Simulation summary

formula, space group, case, theory, remark, calculated band-gap energy [eV], expt.
NbReB, Fmmm, -, GGA-PBE, -, 0.00, -
Ca₃Cu₂O₄Cl₂, No. 139, +1.2% strain applied along the [001] axis, GGA-PBE, -, 0.00, "unstrained Ca3Cu2O4Cl2 (I4/mmm): band gap 1.4 eV (single crystal, 77 K, scanning tunnelling spectroscopy)"
In4AlGaAs4Sb2, P3m1, -2.4% uniaxial strain along [1-100], LDA, -, 0.00, -
KScN₂I₂, No. 127, -, optB88-vdW, -, 0.00, -
CdGeTeSe, No. 187, -, TPSS, -, 0.00, -
CuAl, R-3m, -, rVV10, -, 0.00, "CuAl (C2/m): band gap 0 eV (metallic, no gap)"
Cd₂SeTe, No. 31, -, LDA, doubtful: the gap is so narrow that the bands may be crossed or inverted, 0.11, -
CdAl₄O₇, No. 15, -, PBE0@PBE, -, 5.62, -